DFT results

Formula & Space group & System & Functional & Remark & Calculated band gap [eV] & experiment \\
\hline
ordered GaP₀.₂₅As₀.₅Sb₀.₂₅ & Cm & at the lattice parameters of In₄PAs₂Sb & PBE+D3(BJ) & - & 0.0 & - \\
BiNbC₂ & R3m & - & r2SCAN+rVV10 & - & 0.6 & - \\
HfZr₂GeS₈ & P-4m2 & - & HSE & - & 0.0 & - \\
WSSe & - & two-dimensional (2D) nanosheet, biaxial in-plane strain ε = +1.6% & LAK & - & 1.4 & - \\
Suzuki phase Li₆MgF₈ & - & +1% (110) biaxial strain & PBEsol+D3 & - & 8.2 & - \\
Pb₂BiTaO₆ & P4/mmm & 3 GPa & GGA-PBEsol & - & 0.0 & - \\
Ni₂AsBi & P-6m2 & -0.75% (0001) biaxial strain & GGA-PBE & - & 0.0 & - \\
Cd₃Pr & R-3m & - & LDA & - & 0.0 & - \\
ordered Ba₀.₅Ca₀.₅Hf₀.₅Zr₀.₅O₃ & I-4 & -0.5% (100) biaxial strain & PBE0@PBE & - & 6.4 & - \\
NbTaN2 & Pmm2 & - & HSEsol & - & 0.0 & - \\
ordered GaP₀.₈As₀.₂ & R3m & +3% shear deformation between [0001] and [1-100] & GGA-PBEsol & - & 1.2 & unstrained GaP0.8As0.2 (alloy, F-43m): band gap 2.06 eV (polycrystal, indirect, photovoltaic and luminescence) \\
α-HMnO₂ & - & Pmc2₁ symmetry before relaxation & r²SCAN & not the ground state & 0.3 & - \\
ordered TiSe₀.₅Te₁.₅ & P3m1 & - & HSE & - & 0.0 & - \\
2H-PbI₂ & - & -0.75% (0001) biaxial strain & GW (G0W0 from LDA) & - & 3.1 & unstrained PbI2 (P-3m1): band gap 2.4 eV (approximate) \\
Pt₂NiAg₂Cu₇ & Pmm2 & +2% (001) biaxial strain & LDA & - & 0.0 & - \\
WMoS2Se2 & P3m1 & +1.2% biaxial strain in the (0001) plane & LDA (VWN) & - & 0.5 & WMoS2Se2 (alloy, P63/mmc): optical gap 1.74 eV (nanostructure, UV-Vis absorbance) \\